According to r2SCAN, rhombohedral LaPt2Ga in R-3m has a volume of 20.9 Å³ per atom. At the HSEsol level, Mo2GaC MAX phase ((0001) in-plane biaxial strain of +2%) (remark: without LO-TO splitting) shows a top optical phonon of 628 cm⁻¹. According to PET-OMAD-S (machine-learned potential), HfSiO4 in I41/amd (at 10 GPa) has a volume of 10.3 Å³ per atom. Experiment gives HfSiO4 (I41/amd) at ambient pressure a volume of 10.73 Å³/atom (diffraction). According to LDA, In2Ga2BAs5 in I-4m2 (+3% uniaxial strain along [110]) has a volume of 22.5 Å³ per atom. According to PBEsol, tetragonal GaAl4N2P3 in I-4m2 has an elastic constant C44 of 76.34 GPa, a Poisson's ratio (Hill average) of 0.281, a Vickers hardness (empirical estimate) of 8.853 GPa, a longitudinal speed of sound in a polycrystal of 7.804 km/s, a transverse speed of sound in a polycrystal of 4.307 km/s and an elastic Debye temperature of 570.8 K. At the SevenNet-0 (machine-learned potential) level, orthorhombic Zr2ZnAl in Pmmm shows a volume of 19.1 Å³ per atom. According to SCAN+rVV10, rhombohedral Mo2Ti3Mn in R-3m has a density of states within about 0.2 eV of the Fermi level of 0.953 states/eV per atom. According to PBEsol, trigonal ScCu2GaO4 in P-3m1 (remark: without LO-TO splitting) has a top optical phonon of 743 cm⁻¹. According to MACE-MPA-0 (machine-learned potential), tetragonal CaZrIr2 in P4/mmm ((001) in-plane biaxial strain of -1.5%) has a volume of 19.1 Å³ per atom. At the PET-OMAD-S (machine-learned potential) level, orthorhombic Ag3Pt5 in Amm2 shows a volume of 15.5 Å³ per atom. At the SOGGA level, tetragonal YSc2InN4 in P4/mmm ((001) in-plane biaxial strain of +1%) shows a volume of 12.5 Å³ per atom. According to HSE06+D3, InCl3 in C2/m has a volume of 27.7 Å³ per atom.